Calculated properties

Calculations on BaSr3F4Cl4 (I4mm) with GGA-PBE yield a hole mass (harmonic mean over directions) of 2.100 m_e, a shear modulus (Hill average) of 20.64 GPa, a Young's modulus (Hill average) of 53.75 GPa, a highest zone-centre vibration of the computed cell of 310.0 cm⁻¹, an energy of mixing from SrFCl and BaFCl in the P4/nmm structure of 9.088 meV/atom and a Poisson's ratio (Hill average) of 0.302.
Calculations on Hf5GeN8 (R-3m, rhombohedral) with GLLB-SC yield a hole mass (harmonic mean over directions) of 0.802 m_e.
Calculations on GeSb2SeTe3 (R3m, rhombohedral) with LDA (remark: doubtful: the gap is so narrow that the bands may be inverted) yield a hole mass (harmonic mean over directions) of 0.077 m_e.
Calculations on Sr3ZrTi2O9 (Cmmm, orthorhombic) with mBJ (remark: doubtful) yield a hole mass (harmonic mean over directions) of 1.652 m_e.
Calculations on Zn6Se2STe3 (P31m) with GGA-PBE yield a hole mass (harmonic mean over directions) of 0.208 m_e, a shear modulus (Hill average) of 24.20 GPa, a Young's modulus (Hill average) of 62.44 GPa, a highest zone-centre vibration of the computed cell of 277.7 cm⁻¹ and an energy of mixing from Zn2SeTe and Zn2STe in the P3m1 structure of -1.277 meV/atom.
With PW91, we obtain for Co2SbAsS2 (P21, monoclinic) a hole mass (harmonic mean over directions) of 0.532 m_e.
Calculations on 3R-molybdenum(IV) sulfide with GGA-PBEsol yield a hole mass (harmonic mean over directions) of 0.683 m_e. Measurements on MoS2 (2H, P63/mmc) find a hole mass of 0.8 m_e (in the basal plane, 20 K, ARPES).
With rev-vdW-DF2, we obtain for ZrPtS4 (Imma, orthorhombic) a hole mass (harmonic mean over directions) of 0.669 m_e.
Calculations on SnGeSi4 (C2221, orthorhombic) with GLLB-SC yield a hole mass (harmonic mean over directions) of 0.178 m_e.
Calculations on Lu2TaNbO8 (P2, monoclinic) with GGA-PBE yield a hole mass (harmonic mean over directions) of 1.968 m_e.
Calculations on a two-dimensional crystal of SiS2 (silicon(IV) sulfide) (P42/nmc, tetragonal) (1-layer) with PBE+D3(BJ) yield a hole mass (harmonic mean over directions) of 0.616 m_e.
With SCAN, we obtain for HfBr4 (hafnium(IV) bromide) (P2/c, monoclinic) (remark: doubtful) a hole mass (harmonic mean over directions) of 1.216 m_e.
Calculations on K3NaTe2 (P-4m2, tetragonal) with SCAN (remark: doubtful) yield a hole mass (harmonic mean over directions) of 8.206 m_e.
With GGA-PBE, we obtain for SnGeSi2O8 (C2, monoclinic) a hole mass (harmonic mean over directions) of 3.501 m_e and an energy of mixing from SnSiO4 and GeSiO4 in the C2221 structure of 1.301 meV/atom.
Calculations on Sn2Si3Ge5 (C2, monoclinic) with r²SCAN yield a hole mass (harmonic mean over directions) of 0.114 m_e.
With GGA-PBEsol, we obtain for ScInSi2O7 (C2, monoclinic) a hole mass (harmonic mean over directions) of 2.184 m_e.
With GGA-PBE, we obtain for Ge2SnSiO8 (P-1, triclinic) a hole mass (harmonic mean over directions) of 1.412 m_e, a shear modulus (Hill average) of 122.8 GPa, a Young's modulus (Hill average) of 308.2 GPa, a highest zone-centre vibration of the computed cell of 792.4 cm⁻¹ and an energy of mixing from GeSiO4 and GeSnO4 in the P21/c structure of 37.07 meV/atom.
Calculations on In3Al2GaP3As3 (Cm, monoclinic) with GGA-PBEsol yield a hole mass (harmonic mean over directions) of 0.155 m_e, a shear modulus (Hill average) of 35.62 GPa, a Young's modulus (Hill average) of 91.14 GPa, a Poisson's ratio (Hill average) of 0.279 and a Vickers hardness (empirical estimate) of 5.379 GPa.
With r2SCAN+D3(BJ), we obtain for SnGe3S6Se2 (P1, triclinic) (remark: doubtful) a hole mass (harmonic mean over directions) of 0.668 m_e.
Calculations on Al4GeO8 (C2/m, monoclinic) with LAK yield a hole mass (harmonic mean over directions) of 4.814 m_e.
With r²SCAN, we obtain for CsK3Br4 (Im-3m) a hole mass (harmonic mean over directions) of 1.469 m_e.
With GGA-PBEsol, we obtain for BeZnGe2As2P2 (C2) a hole mass (harmonic mean over directions) of 0.182 m_e, a shear modulus (Hill average) of 51.00 GPa, a Young's modulus (Hill average) of 126.0 GPa, a highest zone-centre vibration of the computed cell of 547.0 cm⁻¹, an energy of mixing from ZnGeAsP and BeGeAsP in the I212121 structure of 8.100 meV/atom and a Poisson's ratio (Hill average) of 0.236.
With rev-vdW-DF2, we obtain for PbSnI6 (R3, rhombohedral) a hole mass (harmonic mean over directions) of 0.924 m_e.
With r²SCAN, we obtain for Sn2SiGeO8 (P1, triclinic) (remark: doubtful) a hole mass (harmonic mean over directions) of 4.824 m_e.
Calculations on a two-dimensional crystal of ScCl3 (scandium trichloride) (R-3, rhombohedral) (3 layers thick) with LDA yield a hole mass (harmonic mean over directions) of 4.121 m_e.
With optB88-vdW, we obtain for SnPtS4 (C2/m, monoclinic) (remark: doubtful) a hole mass (harmonic mean over directions) of 0.568 m_e.
Calculations on In2ScGaAl2N6 (Cm) with GGA-PBEsol yield a hole mass (harmonic mean over directions) of 0.650 m_e and an energy of mixing from InGaAlN3 and InScAlN3 in the Cm structure of 6.900 meV/atom.
Calculations on a two-dimensional crystal of 3R-molybdenum(IV) selenide (4 layers thick) with r2SCAN+D3(BJ) yield a hole mass (harmonic mean over directions) of 0.954 m_e.
Calculations on Li9PN2 (R-3m, rhombohedral) with r2SCAN+D3(BJ) yield a hole mass (harmonic mean over directions) of 1.111 m_e.
With GGA-PBEsol, we obtain for In2Si2O7 (indium pyrosilicate) (C2/m, monoclinic) (remark: doubtful) a hole mass (harmonic mean over directions) of 1.994 m_e.
With rev-vdW-DF2, we obtain for MgZn2Si3N6 (Cm) (remark: doubtful) a hole mass (harmonic mean over directions) of 0.693 m_e.
Calculations on ZrWN2O2 (Pc, monoclinic) with LAK (remark: doubtful) yield a hole mass (harmonic mean over directions) of 1.480 m_e.